Calculated properties

crystal  space group  case  experimental value  functional  remark  result
Na2AlGaTe4  I-42m  -  -  DFT (PBEsol)  -  theoretical band gap 0.57 eV
GaInCdSe₂Te₂  C2  -1.2% uniaxial strain along [001]  -  AM05  -  atomic volume 30.8 Å³/atom
Cs2LiAlCl6  Fm-3m  -  -  DFT-LDA  -  mean clamped-ion dielectric constant 3.064; static refractive index n(0) averaged over directions 1.750; signed birefringence (nε − nω) 0.000
Sn₂Au₂Ba  I4/mmm  -  Sn2Au2Ba (P4/nmm): volume 25.76 Å³/atom (273 K, diffraction)  HSE06 hybrid DFT  -  atomic volume 26.6 Å³/atom
CdBa₂O₃  P-3m1  -  -  LAK  -  theoretical minimum direct band gap 2.816 eV
AgPd₃Hf₂  P4mm  +1% uniaxial strain along [001]  -  PET-OMat-S (machine-learned potential)  without LO-TO splitting  highest Γ-point phonon frequency 174 1/cm
ScLuGe₂O₇  C2  -  -  DFT (PBEsol)  doubtful  mh* (harmonic average over directions) 2.418 mₑ
Sn₅C₃Si₂  Cm  -  -  optB86b-vdW  doubtful: it includes the strain energy of another functional's geometry  E_f 0.62 eV/atom
WO3  Pm-3m  +6.75% shear strain between [001] and [110]  -  DFT-LDA  -  lowest zone-centre optic mode frequency (negative when imaginary) -264.6 1/cm
Y6Mg2AlIn3  I4mm  -  -  PET-MAD-S 1.6 (machine-learned potential)  -  E_f -0.45 eV/atom
BaB₂SiSe₆  P1  -  -  HSE06+BSE  -  refractive index at 589 nm including excitonic effects 2.877
Pb₅SSe₃Te  I4mm  -  -  B1WC  -  theoretical minimum direct band gap 1.045 eV